First-principles data

formula; symmetry; system; method; remark; result; experiment
BaO2; C2/m; on the lattice of SrO2; HSE06+BSE; -; refractive index at 589 nm with excitons 1.964; unstrained BaO2 (I4/mmm): refractive index = 1.85 (at 589 nm, greatest principal value)
ordered Cd0.25Mg0.75O; R-3m; -; GGA-PBEsol; -; volume 10.3 Å³/atom; -
PbTaO3; Pm-3m; -; GGA-PBEsol; -; lowest optical phonon at the zone centre (negative if imaginary) 55.62 cm⁻¹; -
HfZrSnC; P63mc; -; r²SCAN; -; energy of formation -0.89 eV/atom; -
Rb2K2Sr3CaSb4; Fmm2; -; r2SCAN+D3(BJ); doubtful: it includes the strain energy of another functional's geometry; energy of formation -0.96 eV/atom; -
In2SeBr6; I4/m; -; r²SCAN; -; volume 31.5 Å³/atom; -
Lu; P63/mmc; -; BLYP; without LO-TO splitting; top optical phonon 111 cm-1; -
RhGaS; Pmn21; -; GAM; -; elastic Debye temperature 337.2 K; -
GaS2; P1; -; GGA-PBEsol; -; volume 21.6 Å³/atom; -
Pb2AlNbO6; P4/mmm; -; GGA-PBEsol; -; "hole mass (harmonic mean over directions) 0.440 m_e; shear modulus (Hill average) 105.2 GPa; Young's modulus (Hill average) 265.4 GPa; elastic constant C11 341.4 GPa; elastic constant C12 112.4 GPa"; -
GaAl2NP2; P3m1; -0.5% biaxial strain in the (0001) plane; GGA-PBEsol; without LO-TO splitting; top optical phonon 575 cm-1; -
hexagonal diamond Si; P63/mmc; -; HSE; -; calculated band gap 0.99 eV; band gap = 1.2 eV (4-layer polytype, optical transmission)
RbBaSbCl6; P312; -; r2SCAN+rVV10; -; energy of formation -1.94 eV/atom; -
CaHgO2; P63/mmc; -; rVV10; -; mean electron mass 0.54 m_e; -
Mg2Hg3OTe4; R3m; -; vdW-DF-cx; -; calculated band gap 0.00 eV; -
HfAuGa; F-43m; -; GGA-PBEsol; doubtful; "mean electronic relative permittivity 20.57; long-wavelength refractive index (mean over directions) 4.536"; -
MgYNO; P4/mmm; -; SCAN; -; mean electron mass 0.30 m_e; -
Cd2Zn2SeS3; C2; -; PET-MAD-S 1.6 (machine-learned potential); without LO-TO splitting; top optical phonon 306 cm-1; -
Mg2LaZn2; I4/mmm; -3% biaxial strain in the (110) plane; vdW-DF2; -; volume 23.0 Å³/atom; -
Sr3Ca3GeO8; C2/m; -1.5% biaxial strain in the (001) plane; GGA-PBEsol; -; "lowest optical phonon at the zone centre (negative if imaginary) 75.73 cm⁻¹; mean electronic relative permittivity 3.704; long-wavelength refractive index (mean over directions) 1.925"; -
rock-salt AlAs; Fm-3m; -; r²SCAN; -; "density of states within about 0.2 eV of the Fermi level 0.349 states/eV per atom; mean Fermi velocity 7.430 10⁵ m/s; energy relative to the zinc blende structure 364.2 meV/atom"; -
Ti4AlSiC2; P-6m2; -; MACE-MPA-0 (machine-learned potential); -; volume 13.4 Å³/atom; -
W2SeSTe2; P1; -; PET-OMAD-S+D3(BJ) (machine-learned potential); -; volume 20.8 Å³/atom; -
ordered Sn0.3Si0.7; I-4m2; -; GFN1-xTB (tight binding); without LO-TO splitting; top optical phonon 435 cm-1; -